Calculated properties

Within r2SCAN, the Ta-W-Fe compound Ta5WFe4 (P4/mmm, tetragonal) (at 3 GPa) is found to have a magnetic moment per atom of 0.4 μB/atom.
the copper mercury gallium telluride CuHg2GaTe4 (I-42m, tetragonal) was studied in PBEsol, where its volume per atom equals 30 A^3/atom.
HgClI (P21/m) was studied in r2SCAN+rVV10, where its direction-averaged hole mass m_h (harmonic mean) equals 1.154 m_0, its polycrystalline shear modulus in the Voigt-Reuss-Hill approximation equals 5.21 GPa, its E_VRH equals 13.51 GPa and its ν_H equals 0.297.
La4SnAsTe2 (P2/m) was studied in HSE06, where its θ_D from the mean sound velocity equals 237.5 K.
Hf2WS2Se4 (P3m1, trigonal) (+2.4% uniaxial strain along [1-100], other dimensions held) was studied in r2SCAN+rVV10, where its strain energy equals 5.939 meV atom⁻¹ and its σ_uniaxial (tensile > 0) equals 3.479 GPa.
In2B4PSb5 (P3m1, trigonal) (+1.5% biaxial strain in the (0001) plane, other dimensions held) was studied in PBEsol, where its mean density of states in a window of roughly ±0.4 eV centred on E_F equals 0.344 states/eV per atom.
the La-Co-Ag compound La2CoAg (P2/m, monoclinic) was studied in PBEsol, where its mean density of states in a window of roughly ±0.2 eV centred on E_F equals 0.908 states/eV per atom, its Fermi velocity averaged over the Fermi surface equals 3.547 10⁵ m/s and its relative total energy (P21/m phase taken as zero) equals 55.63 meV atom⁻¹.
the hafnium sulfide HfS2 (Pca2_1, orthorhombic) was studied in DD-RSH-CAM, where its calculated bandgap equals 1.8 eV. As measured, HfS2 (CdI2-type layered hexagonal, P-3m1) has a band gap of 2.01 eV (single crystal, 300 K, optical absorption).